Simulation summary

PET-OMAD-S (machine-learned potential) run on HfZrSn₂Se₈ (space group C2/m) finished: incompressibility = 35 GPa
PBEsol run on NaTl-type LiZn (space group Fd-3m), (111) surface, 10.5 Å film finished: DOS within ~0.2 eV of E_F = 0.501 states/eV per atom
PBEsol run on Ga₂NAs (space group R3m), (112̄0) slab, 3.6 Å thick finished: γ_surf = 0.25 J m⁻²
PBEsol run on TiOBr, freestanding sheet finished: DOS within ~0.4 eV of E_F = 0.504 states/eV per atom
PBEsol run on FePd (space group R3̄m) finished: DOS within ~0.2 eV of E_F = 0.948 states/eV per atom, average band velocity magnitude at E_F = 3.609 10⁵ m/s, spin polarization ratio near the Fermi energy = -69.40 %, maximum local spin moment = 2.959 μB [experimental value: FePd (P4/mmm): ordered moment 2.9 μB (for Fe, neutron diffraction)]
r²SCAN+D3(BJ) run on B1 RbCl, (001) slab, 13.1 Å thick (remark: doubtful: it includes the strain energy of another functional's geometry) finished: γ_surf = 0.19 J m⁻²
PBE0 run on Sc₂InY₃Al₆N₁₂ (space group P31m) (remark: doubtful: it includes the strain energy of another functional's geometry) finished: InYAl₂N₄–ScYAl₂N₄ mixing energy (P3m1 endmembers as reference) = 0.596 meV atom⁻¹
PBEsol run on Si₃Ge₃N₈ (space group R3), neutral vacancy on the nitrogen sublattice (next to 2 Ge and 1 Si), 28-atom supercell, referenced to the pure elements finished: defect formation enthalpy ΔH_f = 3.41 eV
PBE run on Nb2O5 (space group C2/m) finished: largest normal-mode wavenumber at the simulation cell's Brillouin-zone center = 933.0 1/cm
PW91 run on MgCd2ZnS4 (space group P3m1) (remark: doubtful: it includes the strain energy of another functional's geometry) finished: formation enthalpy = -0.87 eV per atom
PBE run on MgSiN₂ (space group R3̄m), (101̄0) slab, 6.5 Å thick (remark: doubtful: it includes the strain energy of another functional's geometry) finished: γ_surf = 3.09 J m⁻²
rSCAN run on fcc Pt (remark: doubtful) finished: DOS within ~0.4 eV of E_F = 1.468 states/eV per atom
LDA run on YScAlN₃ (space group P3m1) (remark: doubtful: it includes the strain energy of another functional's geometry) finished: formation enthalpy = -1.91 eV per atom
r2SCAN run on ferroelectric LiTaO3 (space group R3c) finished: volume per atom = 10.5 Å³ per atom [experimental value: volume 10.56 Å³/atom (diffraction)]
MS2 run on Ba₂CaPbO (space group P4/mmm) (remark: doubtful: it includes the strain energy of another functional's geometry) finished: Ba₃PbO–Ca₃PbO mixing energy (Pm3̄m endmembers as reference) = 64.38 meV atom⁻¹
HSE06@PBE run on SrSnO2 (space group P21/m), (010) surface, 8.9 Å film finished: calculated band-gap energy = 2.82 eV